{"formula": "francium cadmium hydride Fr2CdH4", "sg": "I4/mmm, tetragonal", "xc": "HSE06", "remark": "doubtful", "directionally averaged hole effective mass (harmonic mean) [mₑ]": 1.296}
{"formula": "GaAl2N3", "sg": "I-4m2", "xc": "r²SCAN", "cell volume per atom [Å³/atom]": 10.7}
{"formula": "potassium thallium lead iodide KTlPbI4", "sg": "Cm, monoclinic", "xc": "r2SCAN+rVV10", "remark": "doubtful: it includes the strain energy of another functional's geometry", "formation enthalpy [eV/atom]": -1.21}
{"formula": "AgAlTe2 (silver aluminum telluride)", "sg": "Pmn21, orthorhombic", "xc": "SCAN+rVV10", "calculated lowest direct band-gap energy E_dir [eV]": 0.271, "lab value": "AgAlTe2 (I-42d): band gap = 2.35 eV"}
{"formula": "sodium radium phosphide Na4RaP2", "sg": "R-3m, rhombohedral", "case": "-3% axial strain along [1-100] at fixed cross-section", "xc": "r²SCAN", "calculated band gap [eV]": 1.23}
{"formula": "tantalum tungsten molybdenum phosphide TaW2MoP4", "sg": "P-6m2, hexagonal", "xc": "HSE06", "calculated band gap [eV]": 0.00}
{"formula": "ZrHf2W intermetallic", "sg": "P4/mmm, tetragonal", "case": "at the lattice parameters of ZrTi2W", "xc": "HSE06", "calculated band gap [eV]": 0.00}
{"formula": "Sn2GeSe3", "sg": "P3m1, trigonal", "case": "biaxial ε∥ = +1.6%, (11-20) plane", "xc": "GGA-PBEsol", "E(ε) − E(0) [meV atom⁻¹]": 3.419, "direction-averaged in-plane stress σip (positive for tension) [GPa]": 1.321}